Calculated properties

With PET-OMAD-S (machine-learned potential), we obtain for YVN2 (R-3m) an average volume per atom of 10.8 Å³/atom.
Calculations on Zn3SnSeTe3 (P4/mmm, #123) with HSE06 yield a calculated energy band gap of 0.00 eV.
With r2SCAN, we obtain for CsK3H4S4 (R3m, #160) an E_form of -0.90 eV per atom.
With PBEsol, we obtain for Ga3PAsSb (P3m1) a K_0 of 65 GPa.
With HSE06, we obtain for Ca3MgCuAg (I4/mmm) a N(E) within ~0.4 eV of E_F of 0.614 states/eV per atom, a Hill shear modulus of 13.51 GPa, an aggregate Young's modulus Y (VRH) of 35.23 GPa, a Γ-point frequency of the computational cell's topmost phonon branch of 197.8 cm-1, a Ca3MgAg2–Ca3MgCu2 mixing energy (P4/mmm endmembers as reference) of 4.958 meV per atom and a Poisson's ratio ν_H in the Hill approximation of 0.304.
With B3PW91, we obtain for carbon disulfide (CS2) (R-3c, #167) (at 4 gigapascals) a calculated energy band gap of 3.35 eV.
With PBEsol+SOC, we obtain for YCo3B2 (P6/mmm, #191) (at the lattice parameters of ScCo3B2) a N(E) within ~0.2 eV of E_F of 0.525 states/eV per atom and a maximum site-projected spin moment of 0.000 Bohr magnetons.
Experiment gives Y2S3 (P21/m) a volume of 23.57 Å³/atom (293 K, diffraction). Calculations on Y2S3 (P-3m1) with r2SCAN yield an average volume per atom of 23.5 Å³/atom.
Calculations on KTlO (R-3m, #166) with rev-vdW-DF2 yield a C44 of 9.31 GPa.
Calculations on KScSeTe (R3m, #160) with r2SCAN yield a cell length a of 4.146 Å, a unit-cell parameter c of 23.61 Å, a density ρ of 4.120 g/cm³ and a mean nearest-neighbour distance of 2.945 Å.
Calculations on CaSiP2 (I-42d, #122) with TASK yield a m_h* (harmonic average over directions) of 0.455 m0.
With PET-MAD-S 1.6 (machine-learned potential), we obtain for Mg3HgZn4Te8 (P3m1, #156) an average volume per atom of 31.3 Å³/atom.